First-principles data

PBE gives In10GaSn in C2 (+2.4% biaxial strain in the (001) plane) an a of 11.82 angstrom, a cell length b of 5.896 angstrom, a c lattice constant of 10.02 angstrom, a D$_{calc}$ of 6.808 g/cm³, a ⟨d$_{NN}$⟩ of 3.269 angstrom and a shortest Ga–neighbor distance in the first coordination shell of 3.216 angstrom.

vdW-DF gives rhombohedral potassium lutetium sulfide (KLuS$_{2}$) in R-3m an average volume per atom of 26.0 A^3/atom. Measurements on it find a volume of 24.61 Å³/atom (301 K, diffraction).

SevenNet-0 (machine-learned potential) predicts that cubic IrNi in Pm-3m (at 1.5 GPa) has an elastic constant C$_{11}$ of 209.4 GPa, an elastic constant C$_{12}$ of 246.3 GPa and an elastic constant C$_{44}$ of 115.2 GPa.

PBE gives tetragonal AgLaO$_{6}$Sn$_{2}$ in P4/mmm (at 8 GPa) an average volume per atom of 13.0 A^3/atom.

LDA gives cubic tetrairon mononitride (Fe$_{4}$N) in P-43m a magnetic moment per atom of 1.32 μ_B/atom. When Fe4N (Pm-3m) is measured, the saturation moment per atom is 1.78 μB.

PBE gives tetragonal Al$_{2}$CoIr in P4/mmm (on the lattice of IrRhAl2) a ⟨d$_{NN}$⟩ of 2.584 angstrom and an average distance from the Co site to its 8 nearest neighbors of 2.561 angstrom.

HSEsol gives cubic Lu$_{3}$Ni$_{4}$Sb$_{4}$Y in P-43m (at 12 GPa) a calculated smallest direct gap of 0.420 eV.

HSE06@PBE gives cubic I$_{3}$KSr in Pm-3m (at 1.5 GPa) a calculated smallest direct gap of 4.352 eV.

MACE-MPA-0 (machine-learned potential) predicts that MgAg2SiSe4 in I-4 has a lowest zone-centre optic mode frequency (negative when imaginary) of 18.59 cm-1.

PBE predicts that tetragonal Mo$_{4}$W in I4/m (+0.5% biaxial strain in the (100) plane) has an electronic DOS in a window of about ±0.2 eV centered on the Fermi energy of 0.567 states/eV per atom.

PET-MAD-S 1.6 (machine-learned potential) gives orthorhombic Si$_{4}$TaTi$_{3}$ in Pmmm (+4.5% biaxial strain in the (001) plane) an average volume per atom of 15.6 A^3/atom.

PET-MAD-S 1.6 (machine-learned potential) gives rutile ruthenia an average volume per atom of 10.4 A^3/atom. When RuO2 (P42/mnm) is measured, the volume is 10.46 Å³/atom (diffraction).

PBE gives NiAs-type VP in P63/mmc an electronic DOS in a window of about ±0.2 eV centered on the Fermi energy of 0.645 states/eV per atom, a Drude ħω_p (rms average over x, y and z) of 3.107 eV, an ab-plane unscreened plasma frequency of 2.902 eV, a Drude ħω_p (c-axis component) of 3.482 eV, a ρ × λ (directional average) of 14.79 10⁻¹⁶ Ω m² and an ab-plane ρ × λ of 16.04 10⁻¹⁶ Ω m².

LDA predicts that trigonal AlGa$_{2}$N$_{3}$ in P3m1 has a lowest zone-centre optic mode frequency (negative when imaginary) of 123.0 cm-1, a direction-averaged optical dielectric constant of 5.253, a long-wavelength index of refraction (isotropic average) of 2.292 and a birefringence n$_{∥}$ − n$_{⊥}$ relative to the optic axis of -0.005.

PBE predicts that orthorhombic Hg$_{3}$SeTe$_{4}$Zn$_{2}$ in Imm2 has a ΔH$_{f}$ of -0.31 eV atom⁻¹.

PBE+U gives Na4Li2MnO4 in P42/nmc a maximum local spin moment of 4.540 μ_B.

PBEsol predicts that monoclinic AlCu$_{2}$Ni in P2/m has an electronic DOS in a window of about ±0.2 eV centered on the Fermi energy of 0.451 states/eV per atom and an average band velocity magnitude at E$_{F}$ of 5.366 10⁵ m/s.

PET-MAD-S 1.6 (machine-learned potential) gives cubic AlInSb$_{2}$ in F-43m a relative energy E$_{rel}$ (reference: P-4m2 ordering) of 3.965 meV atom⁻¹.

PBE gives tetragonal NbO$_{6}$Sr$_{2}$Ti in P4/mmm (+1.6% uniaxial strain along [001]) a mean transverse normal strain of -0.325 %.

SevenNet-0 (machine-learned potential) gives tetragonal Ba$_{2}$O$_{6}$RuSn in P4/mmm (remark: not the ground state) a ΔH$_{f}$ of -1.99 eV atom⁻¹.

PET-OMat-S (machine-learned potential) predicts that cubic BaPPt in P2$_{1}$3 has an average volume per atom of 24.1 A^3/atom.

r²SCAN gives orthorhombic Ge$_{3}$Se$_{4}$Sn in Cmmm (remark: doubtful: it includes the strain energy of another functional's geometry) a ΔH$_{f}$ of -0.20 eV atom⁻¹.

LDA predicts that NbMo2CrN4 in P2/m (+3% biaxial strain in the (100) plane) has an electronic DOS in a window of about ±0.2 eV centered on the Fermi energy of 0.563 states/eV per atom and a maximum local spin moment of 0.000 μ_B.

LAK predicts that cubic O$_{4}$SiSn in F-43m has a calculated E$_{g}$ of 3.70 eV.